DFT results

| Compound | Space group | System | expt. | Method | Calculated band gap [eV] |
|---|---|---|---|---|---|
| AsSeBr | P63mc | - | - | DD-PBE0 | 1.36 |
| HfZr2O | Cmmm | lattice fixed to that of HfTi2O | - | DFT (PBEsol) | 0.00 |
| ZrNbRu | I4mm | - | - | hybrid DFT (HSE06) | 0.00 |
| ScZnGaAl | Pmmm | - | - | hybrid DFT (HSE06) | 0.00 |
| HgBiOSe | C2 | - | - | hybrid DFT (HSE06) | 1.54 |
| Nb5Re | P4/mmm | - | - | DFT (r2SCAN) | 0.00 |
| LiCd2AlSe4 | I-4 | at 4 GPa | - | DD-r2SCANH | 3.49 |
| K2PtS2 | Immm | - | - | HISS | 2.97 |
| AgHfVO5 | C2/c | - | - | hybrid DFT (HSE06) | 3.56 |
| SnGe2Si5 | Pmm2 | under biaxial strain of -2.4% in the (100) plane | - | hybrid DFT (HSE06) | 0.43 |
| Cs2RuClBr5 | I4mm | - | - | AM05 | 0.00 |
| molybdenum dinitride | P-6m2 | at 5 GPa | - | hybrid DFT (HSE06) | 1.30 |
| strontium orthogermanate | P2_1/m | at 4 GPa | - | DFT (r2SCAN) | 4.66 |
| Hg3ZnSeTe3 | Cm | - | - | hybrid DFT (HSE06) | 0.20 |
| B20 CoSi | P213 | +2.4% uniaxial strain along [110], other dimensions held | - | HSE12s | 0.00 |
| LaPd2Al | R-3m | - | - | HISS | 0.00 |
| barium gallate | C2 | - | - | hybrid DFT (HSE06) | 4.90 |
| La3P2 | C2/m | - | - | DFT-LDA | 0.00 |
| HfPdSi | Pnma | - | - | HLE17 | 0.00 |
| K2Pt3Se4 | Fmmm | lattice fixed to that of Rb2Pt3Se4 | - | vdW-DF-cx | 0.79 |
| Sr2Se3 | I4_1md | - | - | hybrid DFT (HSE06) | 1.30 |
| Li2Ba2ZrS5 | C2/m | - | - | DD-r2SCANH | 2.45 |
| RuCu4Al5 | P4/mmm | - | - | HSE12 | 0.00 |
| ScInN2 | R3m | under biaxial strain of -1% in the (0001) plane | - | DD-RSH-CAM | 2.37 |
| SeO2 | Pmc21 | - | - | rVV10 | 3.35 |
| CsKRbLaI6 | R3 | - | - | hybrid DFT (HSE06) | 4.77 |
| TlSrSCl | R3m | lattice fixed to that of KSrSCl | - | hybrid DFT (HSE06) | 3.19 |
| Ni2InAuSn2 | P-4m2 | - | - | HISS | 0.00 |
| RbCu2VS4 | Ama2 | - | band gap = 1.45 eV (optical measurement) | LC-ωPBE | 7.11 |
| BaMgIn3 | I-4m2 | -0.5% biaxial strain in the (001) plane | - | hybrid DFT (HSE06) | 0.00 |
| litharge (lead(II) oxide) | - | -3% strain applied along the [001] axis | unstrained PbO (litharge (α, tetragonal), P4/nmm): band gap = 1.9 eV | hybrid DFT (HSE06) | 1.85 |
| RuAsTe | P21/c | +3.6% shear strain between [100] and [010] | - | RS-DDH | 1.28 |